Simulation summary

When PdCu2Ag6 in Immm is calculated with DFT (PBEsol), the volume is 15.3 A^3/atom. We ran DFT (PBEsol) on CeSnS4 in P4/mmm and found that its volume is 22.3 A^3/atom. When Ta5W3 in No. 229 is calculated with DFT (r2SCAN), the volume is 17.1 A^3/atom. We ran MEAM (force field) on MnFe5Ni in No. 107 and found that its volume is 11.8 A^3/atom. When Cd2OS in No. 59 is calculated with hybrid DFT (HSE06), the volume is 17.6 A^3/atom. We ran DFT (PBEsol) on ScAl4As3Se3 in Pmm2 and found that its volume is 25.0 A^3/atom. We ran PET-OMat-S (machine-learned potential) on Cs2BaCd2Te4 in C2/m and found that its volume is 43.6 A^3/atom. When Li2Y2IBr7 in No. 8 is calculated with HSE06+D3, the volume is 31.7 A^3/atom. When In2GaN3 in No. 164 is calculated with SevenNet-0 (machine-learned potential), the volume is 12.1 A^3/atom. When W4IrRh3Ni16 in P-43m is calculated with MACE-MPA-0 (machine-learned potential), the volume is 12.0 A^3/atom. When MgPt4Pd4 in No. 139 is calculated with MACE-MPA-0 (machine-learned potential), the volume is 15.5 A^3/atom. We ran DFT (PBEsol) on Rh3ReAs4 in No. 6 and found that its volume is 15.4 A^3/atom. We ran PET-OMat-S (machine-learned potential) on CdSn4Te5 in No. 139 and found that its volume is 32.1 A^3/atom. When HgZnCd3STe4 in No. 1 is calculated with DFT (r2SCAN), the volume is 31.6 A^3/atom. When ordered SnS0.5Se1.5 in No. 10 is calculated with r2SCAN+D3(BJ), the volume is 25.5 A^3/atom. We ran DFT (PBEsol) on Sr2Pd2Ga in Immm and found that its volume is 23.5 A^3/atom. When ordered Sr0.8Ca0.2Te in No. 139 is calculated with MACE-MPA-0 (machine-learned potential), the volume is 36.9 A^3/atom. When ordered PbS0.25Te0.75 in No. 123 is calculated with DFT (PBEsol), the volume is 31.7 A^3/atom. We ran DFT (PBEsol) on Pb3S2Br2 in No. 12 and found that its volume is 31.7 A^3/atom. We ran PET-OMat-S (machine-learned potential) on MoPAs in No. 12 and found that its volume is 15.8 A^3/atom. When Ti2Nb in No. 139 is calculated with DFT (r2SCAN), the volume is 17.4 A^3/atom. When Ca6Pt5Au in No. 71 is calculated with DFT (PBEsol), the volume is 20.6 A^3/atom. When Sn2Ge5Si in P1 is calculated with DFT (PBEsol), the volume is 25.3 A^3/atom. When CuBiSF2 in No. 63 is calculated with DFT (r2SCAN), the volume is 17.6 A^3/atom. When YPo in Fm-3m is calculated with PET-MAD-S 1.6 (machine-learned potential), the volume is 31.7 A^3/atom. Experimentally, it has a volume of 30.53 Å³/atom (diffraction). We ran DFT (PBEsol) on WNi3Zn2 in P4/mmm and found that its volume is 12.0 A^3/atom. We ran PET-OMat-S (machine-learned potential) on Fe4CoPt3 in No. 139 and found that its volume is 13.4 A^3/atom. We ran DFT (r2SCAN) on cobalt monoaluminide in No. 198 and found that its volume is 11.8 A^3/atom. When BaSr3RhAu in No. 25 is calculated with PET-OMat-S (machine-learned potential), the volume is 36.7 A^3/atom. We ran HSEsol on HfZrTi2As2 in No. 63 and found that its volume is 16.9 A^3/atom. When WAlO4 in No. 164 is calculated with PET-OMat-S (machine-learned potential), the volume is 16.1 A^3/atom. As measured, WAlO4 (C2/m) has a volume of 9.78 Å³/atom (diffraction). When LuAu3 in No. 59 is calculated with DFT (r2SCAN), the volume is 19.0 A^3/atom.